Computed values

At the DFT-LDA level, InGa2As3 (space group Imm2, #44) shows an E_f of -0.27 eV atom⁻¹.

According to r2SCAN+rVV10, Cr3Mn3Ir2 (space group P-6m2, #187) has a density of states within about 0.2 eV of the Fermi energy of 1.196 states/eV per atom.

At the MACE-MPA-0 (machine-learned potential) level, TiW (space group Pm-3m) shows an E_f of 0.09 eV atom⁻¹.

According to r2SCAN meta-GGA, Cu12Sn3Sb (space group Pmm2, #25) ((001) biaxial strain, ε = -0.75%) has a density of states within about 0.4 eV of the Fermi energy of 0.231 states/eV per atom and an avg. in-plane stress (+ = tension) of -1.236 GPa.

At the PBE+U level, K2CuSb (space group Cmcm, #63) shows an atomic volume of 33.7 Å3/atom.

According to DFT-LDA, CoAl (space group Pmm2, #25) (starting from the Pm structure) (remark: doubtful: it includes the strain energy of another functional's geometry) has an E_f of -0.30 eV atom⁻¹. Experiment gives CoAl (Pm-3m) a formation enthalpy of -26.4 kcal/mol (298 K).

At the rev-vdW-DF2 level, h-BN (space group P63/mmc, #194) shows a second-order elastic constant C33 of 36.20 GPa, a second-order elastic constant C44 of 3.93 GPa and a Hill-averaged Poisson ratio of 0.226. As measured, it has a C33 of 24.5 GPa (hexagonal layered, Brillouin scattering), a C44 of 2.52 GPa (hexagonal, pyrolytic) and a Poisson's ratio of 0.2 (hexagonal (h-BN)).

According to DFT (PBE), SnSi7 (space group P3m1, #156) (at the lattice parameters of GeSi7) has a density of states within about 0.2 eV of the Fermi energy of 0.104 states/eV per atom.

At the PBE+D3(BJ) level, Al4S3Se3 (space group P2/m, #10) (ε_[100] = +0.75%, uniaxial) (remark: doubtful) shows a directionally averaged hole effective mass (harmonic mean) of 0.565 m_e.

At the DFT (PBEsol) level, HfS2 (space group P21/c, #14) shows an atomic volume of 19.5 Å3/atom.

According to WC, a 2D slab of BiSbTe3 has a directionally averaged hole effective mass (harmonic mean) of 0.572 m_e.

According to SevenNet-0 (machine-learned potential), Pb2SnTaO6 (space group P4/mmm) has an E_f of -1.76 eV atom⁻¹.

At the HSE06 hybrid DFT level, a 2D slab of HfWTe2Se2 shows a calculated VBM–CBM gap of 0.00 eV.

At the DFT (PBE) level, GaHg (space group P213, #198) (ε_[001] = -1%, uniaxial) shows a density of states within about 0.2 eV of the Fermi energy of 0.447 states/eV per atom and a uniaxial stress σ (positive in tension) of 0.084 GPa.

At the DFT (PBEsol) level, A7 Sb (ε_[11-20] = +1%, uniaxial) shows an elastic strain energy of 0.449 meV atom⁻¹ and a uniaxial stress σ (positive in tension) of 0.598 GPa.

According to r2SCAN meta-GGA, ThP2C (space group R-3m, #166) (at the lattice parameters of ThB2C) (remark: without LO-TO splitting) has a maximum zone-center phonon frequency (no LO-TO splitting) of 1897 cm^-1.

At the RPBE level, a 2D slab of NaGaI4 shows an electron affinity χ of 5.05 eV.

According to DFT (PBEsol), Suzuki-type Li6MgCl8 has an E_f of -1.90 eV atom⁻¹.

According to DFT (PBEsol), CdMn4S5 (space group R-3m, #166) ((0001) biaxial strain, ε = -0.75%) has an atomic volume of 16.0 Å3/atom.

According to MS2, Ba2ZrTiO6 (space group Amm2, #38) has a calculated VBM–CBM gap of 3.10 eV. When Ba2ZrTiO6 (alloy, Pm-3m) is measured, the band gap is 3.3 eV (diffuse reflectance).

At the PBE+D3(BJ) level, Nb3MoS7Se (space group P3m1, #156) ((0001) biaxial strain, ε = +1%) shows a unit-cell edge length a of 3.314 angstrom, a c-axis length of 23.89 angstrom, a ρ of 4.956 g/cc, a nearest-neighbor distance averaged over all atoms of 2.466 angstrom, a minimum first-shell coordination distance d_min of Se of 2.548 angstrom and a first-shell Se bond distance (max.) of 2.548 angstrom.

At the HSEsol level, K2CrO4 (space group Cmcm, #63) (at the lattice parameters of Ag2CrO4) shows a calculated VBM–CBM gap of 4.41 eV.

According to CHGNet 0.3.0 (machine-learned potential), dhcp Al (space group P63/mmc, #194) ((0001) biaxial strain, ε = +2%) has an atomic volume of 16.7 Å3/atom. Measurements on unstrained Al (Fm-3m) find a volume of 16.41 Å³/atom (diffraction).

At the DFT (PBEsol) level, EuHfO2S (space group P4/mmm, #123) (at the lattice parameters of EuTiO2S) shows a nearest-neighbor distance averaged over all atoms of 2.206 angstrom and an average Hf-site bond length (4 nearest neighbors) of 1.956 angstrom.

At the DFT (PBEsol) level, MgZn5O6 (space group C222, #21) ([001] axis strained by +3%, remaining dimensions unchanged) shows an electron band mass of 0.17 m_e.

According to DFT-LDA, Hf2SC MAX phase has a density of states within about 0.2 eV of the Fermi energy of 0.172 states/eV per atom.

At the DFT (PBEsol) level, SnGeO4 (space group Cmmm, #65) (ε_[001] = -1.5%, uniaxial) shows a calculated VBM–CBM gap of 1.08 eV.

At the MACE-MPA-0 (machine-learned potential) level, FeIrPdNi (space group Pmmm, #47) shows an E_f of 0.01 eV atom⁻¹.

At the PBEsol+D3 level, AlBN2 (space group P-3m1, #164) (under 6 GPa) shows an electron band mass of 0.51 m_e.

At the DFT (PBE) level, AgInPCl (space group P3m1, #156) ((10-10) biaxial strain, ε = +4.5%) shows a lowest zone-center optical phonon frequency (negative if imaginary) of 37.72 cm^-1.

At the GLLB-SC level, AsNbO4 (space group Pna21, #33) (ε_[001] = +0.8%, uniaxial) shows a calculated lowest direct bandgap of 4.861 eV.

According to DFT (PBEsol), MgZn7O8 (space group P3m1, #156) has an atomic volume of 11.9 Å3/atom.